Calculated properties

HSE06 gives the Pd-Au-Zn compound PdAuZn (I4mm) ((001) biaxial strain, ε = +0.75%) an average volume per atom of 15 Å³/atom.
PET-OMAD-S (machine-learned potential) gives Ba2GaNbO6 (Fm-3m) a longitudinal wave speed cL in a polycrystal of 6.283 km/s, a transverse elastic wave velocity in the polycrystal of 3.491 km/s and a θD from elastic constants of 492.4 K.
r2SCAN predicts that TiPH (F-43m) has a calculated density of 3.120 g/cm^3, a mean NN distance of 2.399 Å, a cell length a of 5.539 Å and an average P-site bond length (4 nearest neighbors) of 2.399 Å.
HSE06+D3(BJ) gives ScAs3Se6 (R3m) a minimum optical phonon frequency ω_min at the Γ point (imaginary modes negative) of 17.68 cm^-1.
MACE-MPA-0 (machine-learned potential) predicts that the Sr-Ag-Ga compound Sr2AgGa (P4/mmm) has a VRH shear modulus G of 18.02 GPa, an isotropic Young's modulus in the Voigt–Reuss–Hill (VRH) scheme of 44.00 GPa, a single-crystal elastic constant C11 of 48.27 GPa, a single-crystal elastic constant C12 of 11.30 GPa, a single-crystal elastic constant C13 of 17.84 GPa and a single-crystal elastic constant C33 of 46.36 GPa.
HSE06 gives CsKCu2Cd2S4 (Cmm2) (remark: doubtful: the cell and its end members may not have kept one structure) an energy relative to the composition-weighted average of CsCuCdS2 and KCuCdS2 in their Cmme forms of 5.774 meV atom⁻¹.
GW (G0W0@r2SCAN) predicts that the indium aluminum telluride InAlTe2 (Cm) has a calculated bandgap of 1.0 eV.
PBEsol gives the Ta-Ru compound Ta2Ru (P4/mmm) a density of states N(E) averaged over approximately EF ± 0.2 eV of 0.826 states/eV per atom, a direction-averaged ωp of 4.040 eV, a ħω_p,ab of 4.419 eV, a c-axis Drude plasma frequency of 3.150 eV, an orientationally averaged ρλ figure of merit of 12.15 10⁻¹⁶ Ω m² and a (ρλ)_ab of 10.09 10⁻¹⁶ Ω m².
r2SCAN gives AuSbSn (P4/nmm) an average volume per atom of 25 Å³/atom.
PBEsol predicts that the rubidium barium bismuth antimonide Rb2Ba2BiSb (P-4m2) has an average electron effective mass of 0.20 m_0.
r2SCAN predicts that the cadmium mercury zinc sulfide CdHgZn4S6 (P3m1) has an average volume per atom of 21 Å³/atom.
Measurements on unstrained YNbO4 (monoclinic fergusonite, C2/c) find a band gap of 4.55 eV (powder, UV-vis diffuse reflectance). HSE06 predicts that YNbO4 (P2/c) (-2.4% uniaxial strain along [100]) has a calculated smallest valence-to-conduction band gap at the same k-point of 5.403 eV, an elastic strain energy of 5.575 meV atom⁻¹ and a tension-positive uniaxial stress of -6.046 GPa.